{"compound": "rhombohedral YTiN2", "space_group": "R-3m", "method": "r2SCAN", "lowest optical-branch frequency at the BZ center (negative for an imaginary mode) [cm^-1]": 168.7, "basal-plane ρ_e-ph at 300 K [μΩ-cm]": 23.39, "phonon-limited resistivity along the c axis at 300 K [μΩ-cm]": 17.24, "λ_e-ph": 0.517, "mean free path l_e of conduction electrons at 300 K [nm]": 5.586}
{"compound": "trigonal Pb2GeSi9", "space_group": "P3m1", "method": "OFR2", "E_form [eV/atom]": 0.23}
{"compound": "orthorhombic Co2C", "space_group": "Pnnm", "system": "-1.2% [100] uniaxial strain", "method": "MACE-MPA-0 (machine-learned potential)", "E_strain [meV per atom]": 0.653, "stress along the uniaxial loading direction (positive for tension) [GPa]": -1.959}
{"compound": "KNaAg2C4N4", "space_group": "P2/m", "system": "at 8 GPa", "method": "AM05", "average volume per atom [Å3/atom]": 14.3}
{"compound": "YRh2Ga3", "space_group": "P6/mmm", "method": "PBEsol", "basal-plane ρλ [10⁻¹⁶ Ω m²]": 17.92, "Poisson's ratio (Voigt–Reuss–Hill average)": 0.323, "longitudinal sound velocity v_l (polycrystalline) [km s⁻¹]": 5.087, "polycrystalline transverse sound velocity [km s⁻¹]": 2.602, "θ_D from the mean sound velocity [K]": 340.0}
{"compound": "MnZnSe2", "space_group": "P-4m2", "method": "r2SCAN+rVV10", "lattice parameter along the a axis [Å]": 4.154, "unit-cell edge length c [Å]": 5.294, "theoretical density [g/cm3]": 5.058, "avg. NN distance r_NN [Å]": 2.521, "experiment": "Zn0.5Mn0.5Se (alloy, wurtzite, P63mc): density 4.7869 g/cm³ (X-ray density, X-ray diffraction)"}
{"compound": "NaCl-type ZnSe", "system": "+2% (001) biaxial strain", "method": "r2SCAN", "theoretical density [g/cm3]": 6.237, "avg. NN distance r_NN [Å]": 2.614, "shortest Se–neighbor distance in the first coordination shell [Å]": 2.614, "longest Se bond length in the first coordination shell [Å]": 2.711, "out-of-plane strain ε_⊥ for the (001) orientation [%]": -1.653, "experiment": "unstrained ZnSe (F-43m): density 5.263 g/cm³"}
{"compound": "Ti2RuPdGa2", "space_group": "P-6m2", "system": "at 12 GPa", "method": "LDA", "calculated band gap [eV]": 0.00}
{"compound": "monoclinic Cd3Zn3O2Te4", "space_group": "Cm", "method": "PBEsol", "near-Fermi-level density of states (DOS, window half-width ≈ 0.4 eV) [states/eV per atom]": 0.165}
{"compound": "rhombohedral TlBiF4", "space_group": "R-3m", "method": "r2SCAN", "lowest optical-branch frequency at the BZ center (negative for an imaginary mode) [cm^-1]": 32.24, "direction-averaged optical dielectric constant": 3.164, "directionally averaged long-wavelength refractive index": 1.779, "n_e − n_o": 0.009}
{"compound": "rhombohedral Gd3GaO6", "space_group": "R3", "method": "MACE-MPA-0 (machine-learned potential)", "E_form [eV/atom]": -3.13}
{"compound": "ZrFeRhGa", "space_group": "F-43m", "system": "+1.5% biaxial strain in the (001) plane", "method": "PBEsol", "average volume per atom [Å3/atom]": 14.5}
{"compound": "tetragonal GaBP2", "space_group": "P-4m2", "method": "PET-OMAD-S (machine-learned potential)", "average volume per atom [Å3/atom]": 15.4}
{"compound": "monoclinic InAlSe2Te", "space_group": "Cm", "method": "r2SCAN+rVV10", "near-Fermi-level density of states (DOS, window half-width ≈ 0.2 eV) [states/eV per atom]": 0.046}
{"compound": "Rb3AgTe", "space_group": "P63/m", "method": "SevenNet-l3i5 (machine-learned potential)", "average volume per atom [Å3/atom]": 44.4}
{"compound": "VGaF3", "space_group": "Pm-3m", "method": "AM05", "average volume per atom [Å3/atom]": 13.7}
{"compound": "tetragonal Ag2GaBTe4", "space_group": "I-4", "method": "r2SCAN", "E_form [eV/atom]": -0.10}
{"compound": "tetragonal RhPt2Pd", "space_group": "P4/mmm", "method": "r2SCAN", "average volume per atom [Å3/atom]": 14.8}
{"compound": "hexagonal YPt2Al3", "space_group": "P6/mmm", "method": "BLYP", "E_form [eV/atom]": -1.09}
{"compound": "rhombohedral MgSnSe2", "space_group": "R-3m", "method": "PBEsol", "K_0 [GPa]": 60}
{"compound": "cubic RbTaF6", "space_group": "Fm-3m", "system": "+3% [111] uniaxial strain", "method": "vdW-DF-C09", "average volume per atom [Å3/atom]": 24.3}
{"compound": "ilmenite-type ZnMnO3", "method": "optPBE-vdW", "E_form [eV/atom]": -1.80}
{"compound": "orthorhombic ZnV2O6", "space_group": "Amm2", "system": "at a pressure of 4 GPa", "method": "PBEsol", "average volume per atom [Å3/atom]": 14.1, "experiment": "ZnV2O6 (C2) at ambient pressure: volume 11.07 Å³/atom (diffraction)"}
{"compound": "tetragonal In3TiRh4", "space_group": "P4/mmm", "method": "HSE06", "lowest optical-branch frequency at the BZ center (negative for an imaginary mode) [cm^-1]": 104.1}
{"compound": "trigonal Ge5Si", "space_group": "P3m1", "system": "+0.8% [0001] uniaxial strain", "method": "r2SCAN-L", "E_strain [meV per atom]": -0.637, "stress along the uniaxial loading direction (positive for tension) [GPa]": 1.056}
{"compound": "tetragonal Sc6Cu4AlIn", "space_group": "I4/mmm", "method": "LDA", "remark": "doubtful: it includes the strain energy of another functional's geometry", "E_form [eV/atom]": -0.33}
{"compound": "rhombohedral Y2Sc3In2N7", "space_group": "R3m", "system": "-4.5% (0001) biaxial strain", "method": "PET-OMat-S (machine-learned potential)", "E_strain [meV per atom]": 69.48, "mean biaxial stress (tension positive) [GPa]": -20.77}
{"compound": "Be2CuGaS4", "space_group": "I-42m", "method": "PET-MAD-S 1.6 (machine-learned potential)", "E_form [eV/atom]": -0.98}
{"compound": "cubic BaPt4Cd", "space_group": "F-43m", "system": "-2% (001) biaxial strain", "method": "HSE06", "remark": "without LO-TO splitting", "maximum zone-center phonon frequency (no LO-TO splitting) [cm^-1]": 209}
{"compound": "monoclinic ZnThBr6", "space_group": "C2/m", "method": "TASK", "calculated band gap [eV]": 4.29}
{"compound": "rhombohedral ScTaN2", "space_group": "R3m", "method": "LDA", "calculated band gap [eV]": 0.00}
{"compound": "tetragonal Ga7PAs6", "space_group": "I-4m2", "method": "PBEsol", "remark": "without LO-TO splitting", "maximum zone-center phonon frequency (no LO-TO splitting) [cm^-1]": 350}